When NiCo<sub>2</sub>Fe (P2/m, #10) is calculated with SCAN (remark: doubtful: it includes the strain energy of another functional's geometry), the enthalpy of formation is -0.1 eV per atom.
We ran PET-OMAD-S (machine-learned potential) on an ultrathin sheet of GeBi<sub>2</sub>Te<sub>4</sub> (+2% uniaxial strain along a shortest lattice vector, other dimensions held) and found that its strain energy per atom is 1.555 meV per atom and its uniaxial membrane stress (negative in compression) is 1.103 N/m.
We ran PBEsol on cobalt digermanide (Cmce, #64) (+1% biaxial strain in the (001) plane) and found that its calculated E<sub>gap</sub> is 0.0 eV. As measured, unstrained CoGe2 (phase not stated) has a band gap of 0 eV (metallic, no gap).
When ScNbH2 (Pmmm) (+0.8% uniaxial strain along [100]) is calculated with r2SCAN, the average volume per atom is 12 Å^3/atom.
We ran PBEsol on ordered TlCl<sub>0.5</sub>Br<sub>0.5</sub> (P4/mmm, #123) (remark: doubtful) and found that its hole effective mass (harmonic mean over directions) is 0.422 m0.
We ran RPBE on ordered Hg<sub>0.5</sub>Cd<sub>0.5</sub>Se<sub>0.5</sub>Te<sub>0.5</sub> (R3m, #160) (on the lattice of HgZnSeTe) (remark: doubtful) and found that its elastic stiffness coefficient c<sub>44</sub> is 6.31 GPa, its Poisson's ratio (Voigt–Reuss–Hill average) is 0.426, its polycrystalline longitudinal elastic wave velocity v<sub>l</sub> is 3.088 km s⁻¹, its v<sub>t</sub> (polycrystal) is 1.111 km s⁻¹ and its elastic Debye temperature θ<sub>D</sub> is 118.5 K.
We ran PBE+D3(BJ) on WZrSe<sub>3</sub>Te (P3m1, #156) (remark: doubtful) and found that its Drude plasma energy ħω_p along the c axis is 0.140 eV and its bulk resistivity × MFP, c direction is 8380 10⁻¹⁶ Ω m².
We ran r2SCAN+D4 on eta2-CuAl (+2% biaxial strain in the (001) plane) and found that its average DOS within approximately ±0.2 eV of the Fermi level is 0.194 states/eV per atom.
When ordered Cd<sub>0.875</sub>Zn<sub>0.125</sub>S<sub>0.5</sub>Te<sub>0.5</sub> (R3m, #160) is calculated with PET-OMat-S (machine-learned potential), the incompressibility is 42 GPa.
When ordered GaTe<sub>0.5</sub>Se<sub>0.25</sub>S<sub>0.25</sub> (P3m1, #156) is calculated with PBE+D3(BJ) (remark: doubtful: the gap is so narrow that the bands may be inverted), the hole effective mass (harmonic mean over directions) is 0.254 m0.
When CuPt-ordered In<sub>0.5</sub>Ga<sub>0.5</sub>P (R3m, #160) (+0.75% biaxial strain in the (0001) plane) is calculated with PBEsol, the calculated E<sub>gap</sub> is 0.4 eV. Measurements on unstrained In0.5Ga0.5P (CuPt-ordered, R3m) find a band gap of 1.85 eV (298 K, ordered alloy, smallest gap observed).
We ran GFN1-xTB (tight binding) on zinc-blende silicon carbide (+1% uniaxial strain along [001]) (remark: without LO-TO splitting) and found that its highest Γ-point phonon frequency is 684 1/cm. In experiments on unstrained SiC (3C (zinc blende), F-43m), the highest zone-centre phonon is 797.5 cm⁻¹ (292 K, FTIR reflectance).
When Al4Se3Te3 (P2/m) is calculated with PBE+D3(BJ), the shortest Te–neighbor distance in the first coordination shell is 2.643 Å and the maximum distance from Te to its first-shell neighbors is 2.869 Å.
We ran PBEsol on Sc2InGaSe6 (R3) and found that its incompressibility is 69 GPa.
We ran PBEsol on FeAl<sub>3</sub>La<sub>4</sub>O<sub>12</sub> (Im-3m, #229) and found that its net spin moment is 0.2 μB per atom.
When Nb2TaN3 (P-6m2) (on the lattice of Nb2VN3) is calculated with PBEsol, the average DOS within approximately ±0.4 eV of the Fermi level is 0.129 states/eV per atom.
We ran PBE on Li<sub>5</sub>In<sub>3</sub>O<sub>4</sub> (C2/m, #12) and found that its average volume per atom is 14 Å^3/atom.
We ran PBEsol on PdMg<sub>2</sub> (P6<sub>2</sub>22, #180) (on the lattice of Mg2Cu) and found that its average DOS within approximately ±0.4 eV of the Fermi level is 0.371 states/eV per atom.
We ran PBE+D3 on K5CuSe3 (P-62m) and found that its conduction-band effective mass is 0.25 m0.
We ran PBEsol on ordered In<sub>0.5</sub>Ga<sub>0.5</sub>As (P3m1, #156) and found that its average volume per atom is 25 Å^3/atom.
We ran PBEsol on Th2PO2I (P4mm) and found that its ρ<sub>calc</sub> is 8.607 g cm⁻³, its avg. NN distance r<sub>NN</sub> is 2.602 Å, its a is 4.009 Å, its c lattice constant is 7.852 Å and its average P-site bond length (13 nearest neighbors) is 3.327 Å.
When Sn<sub>6</sub>S (P-31c, #163) (-1% biaxial strain in the (0001) plane) is calculated with rev-vdW-DF2, the average volume per atom is 26 Å^3/atom.
When Si2GeO6 (C222) (+1.6% uniaxial strain along [100]) is calculated with PBE, the conduction-band effective mass is 0.54 m0.
We ran PBEsol on FeMn<sub>2</sub>AuO<sub>4</sub> (Pmmm, #47) and found that its average DOS within approximately ±0.2 eV of the Fermi level is 0.768 states/eV per atom, its spin polarization near the Fermi level is -45.37 % and its largest local magnetic moment (spin contribution) is 4.102 μ_B.
When TiSiC<sub>2</sub> (P3m1, #156) (+1.2% biaxial strain in the (0001) plane) is calculated with LDA, the calculated minimum direct band gap is 1.232 eV.
We ran PBEsol on Al<sub>2</sub>Mg (Fd-3m, #227) (remark: without LO-TO splitting) and found that its highest Γ-point phonon frequency is 440 1/cm.
We ran HSE06@PBE on Pb3SeTe2 (P-3m1) (at 2 GPa) and found that its calculated minimum direct band gap is 0.893 eV.
We ran PBE+D3(BJ) on NbW3S7Se (Pm) (+1.5% uniaxial strain along [010]) and found that its a is 5.539 Å, its lattice parameter b is 3.255 Å, its c lattice constant is 12.04 Å, its ρ<sub>calc</sub> is 7.250 g cm⁻³, its avg. NN distance r<sub>NN</sub> is 2.422 Å and its shortest S–neighbor distance in the first coordination shell is 2.400 Å.
When ordered Ge<sub>0.5</sub>Sn<sub>0.5</sub>S (P4mm, #99) (at 2 GPa) is calculated with rev-vdW-DF2, the a is 4.709 Å, the c lattice constant is 3.948 Å, the ρ<sub>calc</sub> is 4.846 g cm⁻³, the avg. NN distance r<sub>NN</sub> is 2.600 Å, the shortest S–neighbor distance in the first coordination shell is 2.560 Å and the maximum distance from S to its first-shell neighbors is 2.719 Å.
When NiCuCaP<sub>2</sub> (I-4m2, #119) is calculated with PBEsol, the average DOS within approximately ±0.2 eV of the Fermi level is 0.253 states/eV per atom.
When insoluble anhydrite (calcium sulphate) (+1% biaxial strain in the (100) plane) is calculated with PBEsol (remark: without LO-TO splitting), the highest Γ-point phonon frequency is 1098 1/cm. As measured, unstrained CaSO4 (Cmcm) has a highest zone-centre phonon of 1160 cm⁻¹ (Raman).
When SnPbS<sub>2</sub> (P4/mmm, #123) (on the lattice of PbSnSe2) is calculated with LDA, the calculated E<sub>gap</sub> is 0.0 eV. When unstrained SnPbS2 (Pnma) is measured, the optical gap is 1.05 eV.